Simulation summary

When Mn3GaC (Pm-3m) is measured, the volume is 11.83 Å³/atom (diffraction). Calculations on cubic Mn₃GaC [#221] with r2SCAN yield a volume of 12.6 Å^3/atom.
With r2SCAN, we obtain for hexagonal AlTa₃O₉ [#188] a volume of 19.4 Å^3/atom.
With r2SCAN+U, we obtain for monoclinic Na₂MnO₃ [#12] a volume of 10.3 Å^3/atom.
With r2SCAN+rVV10, we obtain for Zn2SiTe4 [I-4] a volume of 29.1 Å^3/atom.